Within r²SCAN+rVV10, hexagonal Zr<sub>3</sub>Ti<sub>3</sub>MgSe<sub>2</sub> [No. 189] is found to have a volume of 18.3 A^3/atom.
triclinic AuBiW<sub>2</sub>O<sub>8</sub> [No. 2] was studied in PET-MAD-S 1.6+D3(BJ) (machine-learned potential), where its volume equals 13.7 A^3/atom.
zinc-blende AlAs [F-43m] (+0.75% biaxial strain in the (110) plane) was studied in PET-OMat-S (machine-learned potential), where its volume equals 23.8 A^3/atom. In experiments on unstrained AlAs (F-43m), the volume is 22.67 Å³/atom (diffraction).
CaCu5-type SrPt<sub>5</sub> ((10-10)-plane biaxial strain: -2.4%) was studied in DFT-HSE06, where its volume equals 18.1 A^3/atom. Experiment gives unstrained SrPt5 (P6/mmm) a volume of 18.35 Å³/atom (diffraction).
orthorhombic ordered Ga<sub>0.75</sub>Al<sub>0.25</sub>As [No. 38] was studied in GFN1-xTB (tight binding), where its volume equals 23.4 A^3/atom.
orthorhombic ordered Mo<sub>0.5</sub>W<sub>0.5</sub>Ge<sub>2</sub> [No. 65] was studied in rev-vdW-DF2, where its volume equals 15.7 A^3/atom.
Within DFT-r2SCAN, Ag2CO3 [P21/m] (+0.75% biaxial strain in the (010) plane) is found to have a volume of 12.6 A^3/atom. In the lab, unstrained Ag2CO3 (P21/m) shows a volume of 12.57 Å³/atom (diffraction).
Within rev-vdW-DF2, Ba3SrSi2S8 [C2] is found to have a volume of 27.8 A^3/atom.